DFT results

SevenNet-l3i5+D3(BJ) (machine-learned potential) gives SnHfZn₂O₆ (R3, No. 146) an elastic modulus C44 of 69.04 GPa, a ν_VRH of 0.319, a longitudinal wave velocity of the polycrystalline aggregate of 5.968 km/s, a transverse sound velocity vt of the polycrystalline aggregate of 3.078 km/s and a Debye temperature derived from elastic moduli of 453.1 K. r2SCAN+SOC predicts that Ga₄P₂AsSb (R3m, No. 160) has an elastic modulus C44 of 40.99 GPa, a ν_VRH of 0.237, an empirical Vickers hardness estimate of 6.883 GPa, a longitudinal wave velocity of the polycrystalline aggregate of 5.208 km/s, a transverse sound velocity vt of the polycrystalline aggregate of 3.059 km/s and a Debye temperature derived from elastic moduli of 355.5 K. PET-OMAD-S+D3(BJ) (machine-learned potential) predicts that Ga₈N₅P₃ (P3m1, No. 156) has an elastic modulus C44 of 53.26 GPa, a ν_VRH of 0.292, an empirical Vickers hardness estimate of 9.457 GPa, a longitudinal wave velocity of the polycrystalline aggregate of 6.303 km/s, a transverse sound velocity vt of the polycrystalline aggregate of 3.417 km/s and a Debye temperature derived from elastic moduli of 471.6 K. DFT (PBEsol) predicts that rock-salt HfN (Fm-3m) has an elastic modulus C44 of 120.7 GPa, a ν_VRH of 0.256, a longitudinal wave velocity of the polycrystalline aggregate of 6.016 km/s, a transverse sound velocity vt of the polycrystalline aggregate of 3.443 km/s and a Debye temperature derived from elastic moduli of 506.0 K. When HfN (Fm-3m) is measured, the C44 is 150 GPa (295 K, neutron scattering), the Poisson's ratio is 0.28 (sound velocity) and the Debye temperature is 421 K (B1, calorimetric, computed per mole of metal atoms, not per mole of all atoms, low-temperature specific heat). PET-OMAD-S (machine-learned potential) predicts that InBAsSb (R3m) has an elastic modulus C44 of 31.93 GPa, a ν_VRH of 0.272, an empirical Vickers hardness estimate of 5.463 GPa, a longitudinal wave velocity of the polycrystalline aggregate of 4.437 km/s, a transverse sound velocity vt of the polycrystalline aggregate of 2.482 km/s and a Debye temperature derived from elastic moduli of 290.1 K. PBE+D3(BJ) gives BiTe (bismuth monotelluride) (P3̄m1, No. 164) an elastic modulus C44 of 39.23 GPa and a ν_VRH of 0.248. Stillinger-Weber (force field) gives HgZnSTe (R3m, No. 160) an elastic modulus C44 of 21.65 GPa, a ν_VRH of 0.336, a longitudinal wave velocity of the polycrystalline aggregate of 3.813 km/s, a transverse sound velocity vt of the polycrystalline aggregate of 1.894 km/s and a Debye temperature derived from elastic moduli of 212.0 K. MACE-MPA-0 (machine-learned potential) gives V8CN (P4/mmm) an elastic modulus C44 of 15.45 GPa. DFT (PBEsol) predicts that W (wolfram) has an elastic modulus C44 of 153.1 GPa, a ν_VRH of 0.290, a longitudinal wave velocity of the polycrystalline aggregate of 5.249 km/s, a transverse sound velocity vt of the polycrystalline aggregate of 2.852 km/s and a Debye temperature derived from elastic moduli of 378.4 K. In experiments on it, the C44 is 151 GPa (bcc, single crystal, 298 K), the Poisson's ratio is 0.27 (polycrystal, 298 K), the longitudinal speed of sound is 5.22 km/s (ultrasonic), the transverse speed of sound is 2.89 km/s (polycrystal, 295 K) and the Debye temperature is 310 K (bcc, mean value). PET-OMAD-S (machine-learned potential) gives NbAs (niobium monoarsenide) (P6₃/mmc, No. 194) an elastic modulus C44 of 167.1 GPa, a ν_VRH of 0.256, a longitudinal wave velocity of the polycrystalline aggregate of 5.784 km/s, a transverse sound velocity vt of the polycrystalline aggregate of 3.312 km/s and a Debye temperature derived from elastic moduli of 423.8 K. Experiment gives NbAs (Weyl semimetal phase, I41md) a Debye temperature of 450 K (single crystal, calorimetric, thermal relaxation calorimetry). MACE-MPA-0 (machine-learned potential) predicts that PbSi₅N₈ (R3̄m, No. 166) has an elastic modulus C44 of 143.3 GPa. SevenNet-l3i5 (machine-learned potential) gives Ga2AlSb3 (P3m1) an elastic modulus C44 of 15.29 GPa. PET-MAD-S 1.6 (machine-learned potential) gives In₄NP₂As (R3m, No. 160) an elastic modulus C44 of 27.15 GPa. SevenNet-l3i5 (machine-learned potential) predicts that TaSi7C4Ge4 (P3m1) has an elastic modulus C44 of 5.55 GPa. PET-OMAD-S (machine-learned potential) gives Ti₃Si₅C₈ (P4̄, No. 81) an elastic modulus C44 of 98.60 GPa, a ν_VRH of 0.316, a longitudinal wave velocity of the polycrystalline aggregate of 9.237 km/s, a transverse sound velocity vt of the polycrystalline aggregate of 4.787 km/s and a Debye temperature derived from elastic moduli of 709.9 K. PET-OMAD-S (machine-learned potential) predicts that MoTi₄N₅ (R3̄m, No. 166) has an elastic modulus C44 of 180.2 GPa, a ν_VRH of 0.292, a longitudinal wave velocity of the polycrystalline aggregate of 8.584 km/s, a transverse sound velocity vt of the polycrystalline aggregate of 4.652 km/s and a Debye temperature derived from elastic moduli of 732.6 K.